Simulation summary

* Cd3ZnTe2Se2 (No. 4): a Pourbaix diagram (r²SCAN, with tabulated energies of ions and oxides) max. dissolved or volatilized atom fraction (O and H not counted, pH 7, E = −0.7 to 0.7 V) 58 %, volume ratio of oxygen-containing solid products to the parent phase at its least stable potential between −0.7 and 0.7 V at pH 7 0.6, maximum aqueous decomposition free energy ΔG_pbx between −0.7 and 0.7 V at pH 7 0.61 eV/atom
* FeReF7 (No. 8): r2SCAN meta-GGA magnetisation μ_0M computed with the r²SCAN functional 0.18 T
* BiAu3I6 (No. 162): HSE06 hybrid DFT calculated band-gap energy 1.67 eV
* chromium(IV) oxide (No. 205): r2SCAN meta-GGA theoretical density 5.32 g/cc, formation energy ΔEcp relative to the most competing phases 167 meV per atom, E_coh per atom 5.07 eV/atom, N(EF) 0.15 per eV per atom; vs measured: CrO2 (P42/mnm): density = 4.9 g/cm³, cohesive energy = 5.16 eV per atom
* MgV2O3 (No. 194): r²SCAN+U magnetic moment per atom 0.00 μB/atom
* Ca5Sb3 (No. 193): DFT (PBE) theoretical density 3.77 g/cc, formation energy ΔEcp relative to the most competing phases -39 meV per atom, E_coh per atom 3.20 eV/atom, N(EF) 0.17 per eV per atom
* Y2MgCo (No. 31): DFT (PBE) theoretical density 4.44 g/cc, E_coh per atom 3.78 eV/atom, N(EF) 1.02 per eV per atom
* AgVCl6 (No. 15): r²SCAN+rVV10 heat of formation -1.11 eV/atom
* Ca3IrO6 (No. 14): r2SCAN meta-GGA magnetic moment per atom 0.00 μB/atom
* LuZnAl (R-3m): r2SCAN meta-GGA average volume per atom 18.4 Å³/atom
* NaMn3N4 (No. 221): r2SCAN meta-GGA average volume per atom 9.3 Å³/atom
* KTlTi2S4 (No. 166): r2SCAN meta-GGA average volume per atom 21.2 Å³/atom
* PbGeTe2 (No. 8): HSE06 hybrid DFT calculated direct gap Eg^dir 1.15 eV
* SrAlSn (P-6m2): r2SCAN meta-GGA magnetic moment per atom 0.00 μB/atom
* Al(OH)F2·H2O (Cmc21): r²SCAN+rVV10 average volume per atom 8.3 Å³/atom
* Fe3Zn (Cmmm): r2SCAN meta-GGA theoretical density 7.94 g/cc, formation energy ΔEcp relative to the most competing phases 10 meV per atom, E_coh per atom 3.87 eV/atom, N(EF) 0.36 per eV per atom